| crystal | space group | functional | volume [Å³/atom] | experiment |
|---|---|---|---|---|
| AcAu2Cd4 | I4/mmm | r2SCAN | 22.5 | - |
| LiLa2FeO6 | R-3, No. 148 | r2SCAN+U | 11.3 | - |
| NdSBr | P21/c | r2SCAN+rVV10 | 28.1 | volume 27.81 Å³/atom (diffraction) |
| HfCoSi | Pnma, No. 62 | r2SCAN | 14.3 | - |